Calculated properties

## BaMgAg2Zn (space group Imm2, orthorhombic)
GGA-PBEsol results
K_0: 47 GPa

## ordered Mg0.5Cd0.5Te (space group R3m, rhombohedral), uniaxial strain ε = -1% along [0001]
PET-OMAD-S (machine-learned potential) results
cell volume per atom: 33.6 Å^3/atom

## Ti2IrAg (space group P4/mmm), on the lattice of Sc2IrAg
HSE06 results
lowest ω_opt(Γ) (< 0 if imaginary): -74.12 cm-1

## TiPdGe (space group P-62m)
MACE-MPA-0 (machine-learned potential) results
formation energy per atom: -0.68 eV atom⁻¹

## Y2AgGe (space group Amm2, orthorhombic)
HSE06 results
lowest ω_opt(Γ) (< 0 if imaginary): 89.23 cm-1

## Sb3GaN2As2 (space group Amm2, orthorhombic)
PET-OMAD-S (machine-learned potential) results
formation energy per atom: 0.31 eV atom⁻¹

## MgZn4Se2Te3 (space group I-4m2, tetragonal), uniaxial strain ε = -1.2% along [001]
HSE06 results
calculated bandgap energy: 2.12 eV

## SrPdBr6 (space group R-3, rhombohedral)
GGA-PBEsol results
K_0: 27 GPa

## TaNbPd2 (space group P4/mmm)
GGA-PBEsol results
remark: doubtful
average band velocity magnitude at E_F: 4.811 10⁵ m/s

## Cd2MgS2Te (space group I-4m2, tetragonal)
GGA-PBEsol results
K_0: 52 GPa

## In5N2PAs2 (space group R3m, rhombohedral), (0001) in-plane biaxial strain of +0.8%
LDA results
density of states within about 0.2 eV of the Fermi energy: 0.090 states/eV per atom

## YHfAg4 (space group Cmmm, orthorhombic)
r²SCAN results
λ: 0.149
conduction-electron mean free path at room temperature: 15.71 nm

## cubic BAs (space group F-43m), +3% uniaxial strain along [001], other dimensions held
r²SCAN+D3(BJ)-ATM results
calculated bandgap energy: 1.16 eV
lab value: unstrained BAs (zincblende, F-43m): band gap = 1.83 eV (single crystal, UV-Vis transmission)

## LaSc3O6 (space group R3, rhombohedral)
r²SCAN results
crystallographic density D_x: 4.835 g/cc
average distance from each atom to its closest neighbor: 2.097 Å
lattice parameter a: 5.540 Å
c lattice constant: 14.33 Å
Sc-site bond length averaged over the 6 nearest neighbours: 2.127 Å

## ZnCd4SSe4 (space group Imm2), +4.5% shear strain between [100] and [010]
evGW@r²SCAN results
calculated E_g (direct): 1.716 eV

## FrRhF6 (space group R-3)
r²SCAN results
formation energy per atom: -2.07 eV atom⁻¹

## Sr2Mn2OTe2F2 (space group I4/mmm, tetragonal)
HISS results
lowest ω_opt(Γ) (< 0 if imaginary): 73.47 cm-1

## V3MoSe2Te6 (space group P3m1)
SevenNet-0 (machine-learned potential) results
remark: doubtful: it includes the strain energy of another functional's geometry
formation energy per atom: -0.40 eV atom⁻¹

## ordered Zn0.25Cd0.75S (space group I-42m, tetragonal)
MS1 results
cell volume per atom: 24.2 Å^3/atom

## Ti3InN2 (space group P63/mmc)
SevenNet-l3i5 (machine-learned potential) results
K_0: 175 GPa

## RhAsS (space group P213)
GGA-PBEsol results
cell volume per atom: 15.9 Å^3/atom

## AuAg2Zn (space group I4/mmm, tetragonal), keeping the AuCu2Zn lattice
optB88-vdW results
calculated bandgap energy: 0.00 eV

## CaPbC4N4S4 (space group C2)
GGA-PBEsol results
static dielectric constant κ: 14.9

## MgSnS2 (space group P6_3mc, hexagonal)
rVV10 results
K_0: 40 GPa

## Ta2TiIr (space group Fm-3m, cubic)
PET-MAD-S 1.6 (machine-learned potential) results
isotropic shear modulus μ (Hill approximation): 69.49 GPa
Young's modulus E in the Hill approximation: 186.4 GPa
elastic modulus C11: 271.7 GPa
elastic modulus C12: 157.2 GPa
elastic modulus C44: 79.10 GPa
Hill-averaged Poisson ratio: 0.341

## Sr3MgCo2O6 (space group C2, monoclinic)
rev-vdW-DF2 results
remark: not the ground state; doubtful: it includes the strain energy of another functional's geometry
mixing energy relative to SrMgO2 and SrCoO2 in the P3121 structure: 13.50 meV/atom

## Zn3S2Te (space group I-4m2)
PET-OMat-S (machine-learned potential) results
isotropic shear modulus μ (Hill approximation): 26.62 GPa
Young's modulus E in the Hill approximation: 69.07 GPa
elastic modulus C11: 104.7 GPa
elastic modulus C12: 22.31 GPa
elastic modulus C13: 44.67 GPa
elastic modulus C33: 78.46 GPa

## Sn4TeS5 (space group Cm)
r²SCAN+rVV10 results
density of states within about 0.4 eV of the Fermi energy: 0.339 states/eV per atom
isotropic shear modulus μ (Hill approximation): 17.14 GPa
Young's modulus E in the Hill approximation: 44.23 GPa
highest zone-center phonon frequency of the computed cell: 273.7 cm-1
Hill-averaged Poisson ratio: 0.290

## KB3S5 (space group P1)
r²SCAN+D3(BJ) results
cell volume per atom: 20.1 Å^3/atom

## K2AgOBr (space group P4/mmm, tetragonal)
LDA results
formation energy per atom: -1.39 eV atom⁻¹

## Hg2Cd2S3Se (space group P3m1)
PET-OMat-S (machine-learned potential) results
elastic modulus C44: 14.00 GPa
Hill-averaged Poisson ratio: 0.355
longitudinal sound speed in the polycrystalline material: 3.402 km/s
speed of sound (shear waves, polycrystal): 1.614 km/s
Θ_D (elastic): 179.1 K

## CaNiAuSi2 (space group I-4m2, tetragonal)
HSE06 results
calculated bandgap energy: 0.00 eV